According to r2SCAN+D4, monoclinic BiThO3(IO3) (space group P21/c) has a crystal density of 8.31 g/cm^3 and an energy above the convex hull of competing phases of 14 meV/atom. According to r²SCAN, hexagonal YPdIn (space group P-62m) has a total magnetic moment per atom of 0.00 μ_B/atom. According to r²SCAN, LaTaO4 (space group C2/c) has a total magnetic moment per atom of 0.00 μ_B/atom. At the r²SCAN level, ThBeGa2B (space group I4mm) shows a crystal density of 8.52 g/cm^3, an energy above the convex hull of competing phases of 295 meV/atom, an energy of cohesion of 4.54 eV per atom and an electronic density of states at the Fermi level N(EF) of 0.33 per eV per atom. According to r2SCAN+rVV10, monoclinic BaBiO3 (space group C2/m) has a volume per atom of 16.4 A^3/atom. Experimentally, it has a volume of 16.35 Å³/atom (diffraction). At the r²SCAN level, Mg2RhPdSb2 (space group P-4m2) shows a total magnetic moment per atom of 0.00 μ_B/atom. According to r²SCAN, clinopyroxene CaZnGe2O6 (space group C2/c) has a total magnetic moment per atom of 0.00 μ_B/atom. According to r2SCAN+rVV10, rhombohedral InGeS (space group R-3m) has a mean effective mass m* of the heavier charge carrier of 0.28 m0. According to PBE, tetragonal LiBa2YPb2 (space group P-4m2) has a formation energy per atom of -0.55 eV per atom. At the r²SCAN level, CaPbO2 (space group P4/nmm) shows a volume per atom of 16.5 A^3/atom. According to r²SCAN, monoclinic Pb(BF4)F (space group Cm) has a maximum thickness-mode coupling k_t² for longitudinal bulk acoustic waves of 24.2 %, an e33,max of 0.93 C/m2, a maximum e31,f of 0.95 C/m2, a maximum energy harvesting figure of merit e31,f²/ε of 11.4 GPa, a dh of 36.4 pC/N and a max. thickness-shear k² of 20.3 %. At the HSE06 level, trigonal CuScS2 (space group P3m1) shows a calculated VBM–CBM gap of 1.86 eV. When it is measured, the band gap is 2.05 eV (powder, diffuse reflection spectroscopy). At the a calculation of effective masses (r2SCAN on HSE06's structure, without spin-orbit coupling) level, rocksalt CaO (space group Fm-3m) shows an average hole effective mass (r2SCAN) of 1.42 m0, an electron effective mass for density of states calculations of 1.34 m0, an effective electron mass mn* in the direction of lowest mass of 0.57 m0, a maximum directional electron effective mass of 0.57 m0, an energy separation to the next conduction band at the CBM of 4.61 eV and a m*_DOS,h of 3.45 m0. Measurements on CaO (phase not stated) find an electron mass of 0.5 m_e (700 K, Hall mobility). At the HSE06 level, KNaB2C2N2H6 (space group P-3m1) shows a total magnetic moment per atom of 0.00 μ_B/atom. According to r²SCAN, tetragonal CaYPd4Au2 (space group I4/mmm) has a volume per atom of 17.6 A^3/atom. At the r2SCAN+rVV10 level, KGaH3 (space group P-1) shows a crystal density of 2.08 g/cm^3 and an energy of cohesion of 2.44 eV per atom.